{"formula": "Sc₂Si₂Se₇", "sg": "C2/m", "xc": "GGA-PBEsol", "remark": "doubtful", "mean electronic dielectric constant ε_∞": 10.60, "direction-averaged n(0)": 3.256}
{"formula": "InRb₂CsBr₂Cl₂", "sg": "P2/m", "xc": "GGA-PBEsol", "mean electronic dielectric constant ε_∞": 3.013, "direction-averaged n(0)": 1.736}
{"formula": "In₂C₃N₆", "sg": "C2/m", "case": "in the unit cell of Y₂C₃N₆", "xc": "r²SCAN", "remark": "doubtful", "mean electronic dielectric constant ε_∞": 5.615, "direction-averaged n(0)": 2.370}
{"formula": "TaKO₃", "sg": "Cmmm", "xc": "r²SCAN", "mean electronic dielectric constant ε_∞": 4.390, "direction-averaged n(0)": 2.095, "observed": "TaKO3 (Pm-3m): electronic permittivity 4.592; TaKO3 (cubic perovskite, Pm-3m): refractive index 2.24 (single crystal, paraelectric phase)"}
{"formula": "TiO₂", "sg": "Ibam", "xc": "r²SCAN", "mean electronic dielectric constant ε_∞": 3.524, "direction-averaged n(0)": 1.877, "observed": "TiO2 (anatase, I41/amd): refractive index 2.534 (single crystal, at 589 nm, mean of principal indices); TiO2 (rutile, P42/mnm): electronic permittivity 7.37 (weighted mean over directions)"}
{"formula": "SnLi₂Na₂O₄", "sg": "C2/m", "case": "-1.5% [100] uniaxial strain", "xc": "r2SCAN+D3(BJ)", "mean electronic dielectric constant ε_∞": 2.965, "direction-averaged n(0)": 1.722}
{"formula": "ordered Mg₀.₄Cd₀.₆Te", "sg": "I-4m2", "case": "+2.4% [100] uniaxial strain", "xc": "GGA-PBEsol", "remark": "doubtful", "mean electronic dielectric constant ε_∞": 7.345, "direction-averaged n(0)": 2.710}
{"formula": "SnC", "sg": "P4₂/mnm", "case": "ε = +1% along [001], all other strain components zero", "xc": "r²SCAN", "remark": "doubtful", "mean electronic dielectric constant ε_∞": 9.024, "direction-averaged n(0)": 3.004}
{"formula": "Ra₄SO₃", "sg": "C2/m", "xc": "r²SCAN", "mean electronic dielectric constant ε_∞": 4.235, "direction-averaged n(0)": 2.058}
{"formula": "ordered Cs₀.₅Na₀.₅MgAs", "sg": "P4mm", "xc": "GGA-PBEsol", "remark": "doubtful", "mean electronic dielectric constant ε_∞": 7.878, "direction-averaged n(0)": 2.807}
{"formula": "K3YI6", "sg": "R-3", "xc": "GGA-PBEsol", "mean electronic dielectric constant ε_∞": 3.259, "direction-averaged n(0)": 1.805, "birefringence (n_e − n_o)": 0.051}
{"formula": "AlPOTeSe₂", "sg": "P1", "xc": "LDA", "mean electronic dielectric constant ε_∞": 6.305, "direction-averaged n(0)": 2.511}
{"formula": "Ga₂AlP₂Sb", "sg": "Cm", "case": "(100) biaxial strain, ε = +2%", "xc": "GGA-PBEsol", "remark": "doubtful", "mean electronic dielectric constant ε_∞": 12.22, "direction-averaged n(0)": 3.495}
{"formula": "Zn4SeS2Te", "sg": "I-4", "xc": "GGA-PBEsol", "mean electronic dielectric constant ε_∞": 7.265, "direction-averaged n(0)": 2.695, "birefringence (n_e − n_o)": 0.018}
{"formula": "ZnCs₂Cl₄", "sg": "I4/mmm", "xc": "HLE16", "mean electronic dielectric constant ε_∞": 2.391, "direction-averaged n(0)": 1.546, "birefringence (n_e − n_o)": -0.025, "observed": "ZnCs2Cl4 (Pnma): refractive index 1.59 (at 589 nm, middle principal value)"}
{"formula": "PtSrAs₂O₈", "sg": "C2/m", "xc": "r2SCAN+D3(BJ)-ATM", "mean electronic dielectric constant ε_∞": 3.834, "direction-averaged n(0)": 1.958}
{"formula": "HfGeO₄", "sg": "I-4m2", "xc": "GGA-PBEsol", "mean electronic dielectric constant ε_∞": 4.279, "direction-averaged n(0)": 2.069, "birefringence (n_e − n_o)": 0.012}
{"formula": "TlCaSbBr₅Cl", "sg": "P1", "xc": "r²SCAN", "mean electronic dielectric constant ε_∞": 3.803, "direction-averaged n(0)": 1.950}
{"formula": "Cd₃Be₂STe₄", "sg": "Imm2", "xc": "GGA-PBEsol", "remark": "doubtful", "mean electronic dielectric constant ε_∞": 8.285, "direction-averaged n(0)": 2.878}
{"formula": "Cd₂BeS₃", "sg": "Cmc2₁", "xc": "r²SCAN", "mean electronic dielectric constant ε_∞": 5.365, "direction-averaged n(0)": 2.316}
{"formula": "ordered Cs₀.₅K₀.₂₅Rb₀.₂₅AuSe", "sg": "Imm2", "case": "ε = +2% along [100], all other strain components zero", "xc": "r²SCAN", "mean electronic dielectric constant ε_∞": 4.264, "direction-averaged n(0)": 2.065}
{"formula": "cubic ZnTe", "case": "+3% [110]/[001] shear strain", "xc": "GGA-PBEsol", "remark": "doubtful", "mean electronic dielectric constant ε_∞": 9.135, "direction-averaged n(0)": 3.022, "observed": "unstrained ZnTe (F-43m): electronic permittivity 7.28; unstrained ZnTe (cubic, F-43m): refractive index 2.99 (at 633 nm)"}
{"formula": "ordered Hf₀.₅Zr₀.₅SnO₄", "sg": "Immm", "xc": "EV93", "mean electronic dielectric constant ε_∞": 4.333, "direction-averaged n(0)": 2.082}
{"formula": "ScInNa₂SeS₃", "sg": "Pm", "xc": "GGA-PBEsol", "remark": "doubtful", "mean electronic dielectric constant ε_∞": 6.723, "direction-averaged n(0)": 2.593}
{"formula": "Sr₂SbBr", "sg": "R-3m", "xc": "r2SCAN+D3(BJ)", "mean electronic dielectric constant ε_∞": 5.570, "direction-averaged n(0)": 2.360}
{"formula": "Cu₂TeF₆", "sg": "P-31m", "xc": "GGA-PBEsol", "remark": "doubtful", "mean electronic dielectric constant ε_∞": 8.968, "direction-averaged n(0)": 2.995}
{"formula": "B₇N₅P₂", "sg": "I-4m2", "xc": "GGA-PBEsol", "remark": "doubtful", "mean electronic dielectric constant ε_∞": 8.277, "direction-averaged lattice contribution to the thermal conductivity at 300 K [W m⁻¹ K⁻¹]": 184.4, "κ_ph(300 K) perpendicular to the c axis [W m⁻¹ K⁻¹]": 224.5, "isotopically pure lattice thermal conductivity κ_pure at 300 K, averaged over x, y and z [W m⁻¹ K⁻¹]": 207.2, "direction-averaged n(0)": 2.877}
{"formula": "MgBa₂SeO₆", "sg": "Fm-3m", "xc": "GGA-PBEsol", "remark": "doubtful", "mean electronic dielectric constant ε_∞": 4.564, "direction-averaged n(0)": 2.136}
{"formula": "ordered NaIn₀.₅Ga₀.₅H₂", "sg": "Amm2", "case": "ε = +2.4% along [001], all other strain components zero", "xc": "GGA-PBEsol", "remark": "doubtful", "mean electronic dielectric constant ε_∞": 7.510, "direction-averaged n(0)": 2.740}
{"formula": "Cd₃BeTeS₃", "sg": "R3m", "xc": "GAM", "remark": "doubtful", "mean electronic dielectric constant ε_∞": 6.304, "direction-averaged n(0)": 2.511}
{"formula": "Ba2Ca4SeS5", "sg": "C2/m", "xc": "r²SCAN", "mean electronic dielectric constant ε_∞": 4.614, "direction-averaged n(0)": 2.148}
{"formula": "Zn₂Cd₂BeSe₅", "sg": "Imm2", "xc": "GGA-PBEsol", "remark": "doubtful", "mean electronic dielectric constant ε_∞": 7.381, "direction-averaged n(0)": 2.717}